{"formula": "monoclinic AlWO4", "sg": "C2/m, no. 12", "xc": "r2SCAN meta-GGA", "remark": "without LO-TO splitting", "highest optical phonon frequency at Γ [cm⁻¹]": 895}
{"formula": "rhombohedral InLu2S", "sg": "R-3m, no. 166", "xc": "DFT (PBEsol)", "resistivity ρ at 300 K [μΩ cm]": 24.8}
{"formula": "triclinic RbAsCl3F", "sg": "P1, no. 1", "case": "(001) in-plane biaxial strain of -4.5%", "xc": "DFT (PBEsol)", "density ρ [g/cm^3]": 2.758, "mean nearest-neighbor separation [Å]": 2.319}
{"formula": "orthorhombic HfSi2GeS8", "sg": "Cmm2, no. 35", "xc": "r2SCAN meta-GGA", "density ρ [g/cm^3]": 4.042, "mean nearest-neighbor separation [Å]": 2.296, "lattice parameter a [Å]": 8.084, "length of lattice vector b [Å]": 8.123, "lattice parameter c [Å]": 7.055, "mean radius of the first coordination shell around the sulfur site [Å]": 2.443}
{"formula": "tetragonal CuPdSrGe2", "sg": "I-4m2, no. 119", "xc": "HSE06 hybrid DFT", "theoretical band gap [eV]": 0.00}
{"formula": "Zr3CoZn2", "sg": "P4/mmm", "xc": "PET-OMat-S (machine-learned potential)", "remark": "not the ground state", "min. optical phonon freq. at Γ (imag. as negative) [cm⁻¹]": 57.76}
{"formula": "tetragonal MgBaPF", "sg": "P4/nmm, no. 129", "xc": "r2SCAN meta-GGA", "min. optical phonon freq. at Γ (imag. as negative) [cm⁻¹]": 77.33, "average high-frequency dielectric constant": 5.079, "polarization-averaged long-wavelength refractive index": 2.254, "birefringence (n_e − n_o)": -0.283}
{"formula": "cubic NiGe", "sg": "Pm-3m, no. 221", "experimental value": "NiGe (Pnma): volume = 13.40 Å³/atom (diffraction)", "xc": "HSE06 hybrid DFT", "volume per atom [A^3/atom]": 12.6}